First-principles data

Task: estimate the LDA result for CuO2 [Cmcm].
Answer: average volume per atom 8.8 Å³/atom
When CuO2 (Fmmm) is measured, the volume is 18.93 Å³/atom (diffraction).

Task: estimate the rev-vdW-DF2 result for hexagonal LaAuAl [P-6m2, hexagonal].
Answer: average volume per atom 23.9 Å³/atom

Task: estimate the MACE-MPA-0 (machine-learned potential) result for monoclinic BiAlPAs [Cm, monoclinic].
Answer: average volume per atom 27.2 Å³/atom

Task: estimate the r²SCAN result for CaV4O10 [Pmm2] (spins alternating (100) planes).
Answer: average volume per atom 12.8 Å³/atom

Q: What does r²SCAN give for trigonal Ga8As3Sb5 [P3m1, trigonal]?
A: The average volume per atom is 26.6 Å³/atom.

Task: estimate the OFR2 result for tetragonal Ti2Co5NiAl4 [I4/mmm, tetragonal].
Answer: average volume per atom 11.8 Å³/atom

Q: What does HSE give for α-Ga2O3 [R-3c] (+1.2% biaxial strain in the (10-10) plane)?
A: The average volume per atom is 9.8 Å³/atom.
Experiment gives unstrained Ga2O3 (C2/m) a volume of 10.44 Å³/atom (273 K, diffraction).

Task: estimate the HISS+SOC result for orthorhombic LaPdSi2 [Cmcm, orthorhombic] (+0.75% biaxial strain in the (001) plane).
Answer: average volume per atom 19.5 Å³/atom

Q: What does GGA-PBEsol give for monoclinic Sc2Au2Zn3 [C2/m, monoclinic] (-2.4% biaxial strain in the (100) plane)?
A: The average volume per atom is 16.9 Å³/atom.

Task: estimate the r²SCAN result for orthorhombic Au9Li2Cu [Cmmm, orthorhombic].
Answer: average volume per atom 16.1 Å³/atom

Task: estimate the GGA-PBEsol result for BaRhTeO6 [P312].
Answer: average volume per atom 15.1 Å³/atom

Q: What does HSE give for monoclinic Rb2Si2Se5 [C2/c, monoclinic] (-2.4% biaxial strain in the (001) plane)?
A: The average volume per atom is 33.6 Å³/atom.

Q: What does GGA-PBEsol give for Fe3Ir13 [Amm2]?
A: The average volume per atom is 13.5 Å³/atom.

Task: estimate the rVV10 result for tetragonal AgPbOBr [P4/nmm, tetragonal] (at 4 GPa).
Answer: average volume per atom 23.3 Å³/atom

Q: What does BEEF-vdW give for orthorhombic LaPtGaSi [Cmcm, orthorhombic]?
A: The average volume per atom is 21.0 Å³/atom.

Task: estimate the GGA-PBEsol result for monoclinic PbHg4S3Se2 [C2/m, monoclinic].
Answer: average volume per atom 22.3 Å³/atom